First-principles data

With r²SCAN+rVV10, we obtain for a neutral F interstitial in Sn3GeO8 in Pmmm (24-atom cell) a computed max. energy gap near EF of 1.705 eV and a computed energy separation between the highest filled and lowest empty states of 1.705 eV.
With vdW-DF-C09, we obtain for a neutral vacancy on the selenium sublattice (V_Se) (site 4 of 4) in SnGe₃Se₄ in No. 6 (periodic cell with 32 atoms) a computed max. energy gap near EF of 0.519 eV and a computed energy separation between the highest filled and lowest empty states of 0.519 eV.
With PBEsol, we obtain for a neutral La interstitial in hexagonal La2O3 in P-3m1 (30-atom cell) (remark: doubtful: the moment doesn't fit the electron count, so bands are partly filled on this k-mesh) a computed max. energy gap near EF of 3.009 eV and a computed energy separation between the highest filled and lowest empty states of 0.000 eV. In the lab, undoped La2O3 (P-3m1) shows a band gap of 6.0 eV.
With HSE06@PBE, we obtain for a neutral vacancy on the selenium sublattice (V_Se) (site 1 of 2) in Cd₂SSe in No. 160 (periodic cell with 32 atoms) a computed max. energy gap near EF of 1.680 eV and a computed energy separation between the highest filled and lowest empty states of 1.680 eV.
With LDA, we obtain for Y₂Bi₂Se₃Te₃ in No. 1 a computed max. energy gap near EF of 0.907 eV and a computed energy separation between the highest filled and lowest empty states of 0.907 eV.
With HSE06, we obtain for an ultrathin sheet of PbSb₂Te₄ a computed max. energy gap near EF of 1.150 eV and a computed energy separation between the highest filled and lowest empty states of 1.150 eV.
Calculations on a substitutional oxygen impurity at the phosphorus site (O_P) in boron monophosphide in No. 160 (substitution level 1/25) with PBE0 (remark: doubtful) yield a computed max. energy gap near EF of 1.000 eV and a computed energy separation between the highest filled and lowest empty states of 1.000 eV. In experiments on undoped BP (zincblende, F-43m), the band gap is 2.1 eV (300 K).
With HSE03, we obtain for TlNaF₂ in No. 166 a computed max. energy gap near EF of 3.174 eV and a computed energy separation between the highest filled and lowest empty states of 3.174 eV.
With HSE06@PBE, we obtain for 8H-zinc monosulfide in No. 186 a computed max. energy gap near EF of 3.450 eV and a computed energy separation between the highest filled and lowest empty states of 3.450 eV. When it is measured, the band gap is 3.83 eV (8H).
With SCAN, we obtain for neutral sulfur on the selenium site (S_Se) in a sheet of GeSSe (periodic cell with 36 atoms) a computed max. energy gap near EF of 0.336 eV and a computed energy separation between the highest filled and lowest empty states of 0.336 eV.
Calculations on P substituting for O in HCaOCl in P63mc (12.5% P) with HSE06+D3(BJ) yield a computed max. energy gap near EF of 2.964 eV, a computed energy separation between the highest filled and lowest empty states of 1.155 eV, a net spin magnetisation per cell of 1 μB and a largest on-site spin moment of 0.361 μB.
With r²SCAN+D3(BJ)-ATM, we obtain for a neutral monovacancy (V_Se) in trigonal elemental selenium (periodic cell with 27 atoms) (remark: doubtful: it relaxed to a cell whose proportions differ from the given one's by over 8%) a computed max. energy gap near EF of 0.571 eV and a computed energy separation between the highest filled and lowest empty states of 0.362 eV. When undoped Se (P3121) is measured, the band gap is 1.79 eV.
With LDA, we obtain for Cu₄ICl₃ in No. 160 ((111) biaxial strain ε∥ = -1%, ordered-cell indexing) a computed max. energy gap near EF of 0.505 eV and a computed energy separation between the highest filled and lowest empty states of 0.505 eV.
Calculations on a substitutional arsenic impurity at the phosphorus site (As_P) in palladium thiophosphate in No. 164 (substitution level 1/4) with PBE+D3(BJ) yield a computed max. energy gap near EF of 1.173 eV and a computed energy separation between the highest filled and lowest empty states of 1.173 eV. As measured, undoped Pd3P2S8 (P-3m1) has a band gap of 2.12 eV.
Calculations on a substitutional zinc impurity at the aluminum site (Zn_Al) in YGaAlN₃ in No. 8 (substitution level 1/6) with HSEsol yield a computed max. energy gap near EF of 2.797 eV, a computed energy separation between the highest filled and lowest empty states of 0.431 eV, a net spin magnetisation per cell of 1 μB and a largest on-site spin moment of 0.379 μB.
With PBEsol+D3(BJ), we obtain for GeSiO4 in P-421m a computed max. energy gap near EF of 2.740 eV and a computed energy separation between the highest filled and lowest empty states of 2.740 eV.
Calculations on schafarzikite-type NiSb₂O₄ with PBE0 (remark: not the ground state) yield a computed max. energy gap near EF of 3.441 eV, a computed energy separation between the highest filled and lowest empty states of 3.441 eV and a largest on-site spin moment of 1.725 μB.
Calculations on a neutral vacancy on the scandium sublattice (V_Sc) in SrSc₂ZrO₆ in No. 26 (periodic cell with 40 atoms) with r²SCAN+rVV10 yield a computed max. energy gap near EF of 3.180 eV and a computed energy separation between the highest filled and lowest empty states of 0.394 eV.
With PBE0, we obtain for BaThBr₆ in No. 51 a computed max. energy gap near EF of 4.722 eV and a computed energy separation between the highest filled and lowest empty states of 4.722 eV.
Calculations on a neutral vacancy on the selenium sublattice (V_Se) in defect chalcopyrite cadmium selenogallate in No. 82 (+3% biaxial strain in the (001) plane, 35-atom supercell) with PBE0@PBE yield a computed max. energy gap near EF of 2.967 eV and a computed energy separation between the highest filled and lowest empty states of 2.967 eV. In experiments on undoped CdGa2Se4 (I-4), the band gap is 2.43 eV.
With PBE, we obtain for a substitutional carbon impurity at the nitrogen site (C_N) in wurtzite aluminium nitride (doped with 25% carbon and biaxially strained by -0.5% in the (0001) plane) a computed max. energy gap near EF of 2.215 eV and a computed energy separation between the highest filled and lowest empty states of 0.000 eV. As measured, undoped AlN (wurtzite, P63mc) has a band gap of 6.2 eV (298 K).
With revTPSS, we obtain for Cd₄SnSiO₈ in No. 216 (remark: doubtful: the k-points may have missed a band edge, or a crossing of bands) a computed max. energy gap near EF of 0.521 eV.
Calculations on a substitutional strontium impurity at the potassium site (Sr_K) (14-fold site) in K₃NaCr₂O₈ in No. 164 (substitution level 1/6) with r²SCAN yield a computed max. energy gap near EF of 2.690 eV and a computed energy separation between the highest filled and lowest empty states of 0.000 eV.
Calculations on Mo₂SSe₃ in No. 156 with PBEsol yield a computed max. energy gap near EF of 0.666 eV and a computed energy separation between the highest filled and lowest empty states of 0.666 eV.
Calculations on a substitutional magnesium impurity at the scandium site (Mg_Sc) in Sc₂Ti₂O₇ in No. 12 (x_Mg = 25%) with r²SCAN0 yield a computed max. energy gap near EF of 4.787 eV, a computed energy separation between the highest filled and lowest empty states of 0.000 eV, a net spin magnetisation per cell of 1 μB and a largest on-site spin moment of 0.197 μB.
With PBEsol, we obtain for a neutral vacancy on the selenium sublattice (V_Se) (site 1 of 2) in Cd₅S₃Se₂ in No. 160 (periodic cell with 30 atoms) a computed max. energy gap near EF of 0.949 eV and a computed energy separation between the highest filled and lowest empty states of 0.949 eV.
With HSE06, we obtain for neutral gallium on the aluminum site (Ga_Al) in GaAlO₃ in No. 155 (periodic cell with 40 atoms) a computed max. energy gap near EF of 5.456 eV and a computed energy separation between the highest filled and lowest empty states of 5.456 eV. Measurements on GaAlO3 (alloy, R-3c) find a band gap of 6.45 eV (film, XPS energy-loss onset).
Calculations on a neutral Zn-on-Te antisite in Zn2STe in R3m (28-atom cell) with HSE06@PBE (remark: doubtful) yield a computed max. energy gap near EF of 0.927 eV. Experiment gives undoped ZnS0.5Te0.5 (alloy) a band gap of 2.36 eV.
With mBJ, we obtain for O substituting for N (site 1 of 4) in Ge3N4 in P31c (1 in 16) a computed max. energy gap near EF of 2.979 eV and a computed energy separation between the highest filled and lowest empty states of 0.000 eV.
Calculations on a neutral Ga vacancy in InGaAl2N4 in Pmm2 (32-atom cell) with r²SCAN yield a computed max. energy gap near EF of 0.931 eV.
Calculations on a substitutional nitrogen impurity at the oxygen site (N_O) (site 1 of 2) in potassium metatantalate in No. 123 ((001)-oriented, in-plane biaxial strain of -1%, 1 of 18 sites doped) with PBE0@PBE (remark: doubtful) yield a computed max. energy gap near EF of 2.455 eV. Experimentally, undoped KTaO3 (cubic perovskite, Pm-3m) has a band gap of 3.62 eV (286 K, second of two analyses of same data, Faraday effect).
Calculations on a substitutional silicon impurity at the hafnium site (Si_Hf) in hafnium zirconate in No. 115 (substitution level 1/4) with LDA yield a computed max. energy gap near EF of 3.618 eV and a computed energy separation between the highest filled and lowest empty states of 3.618 eV.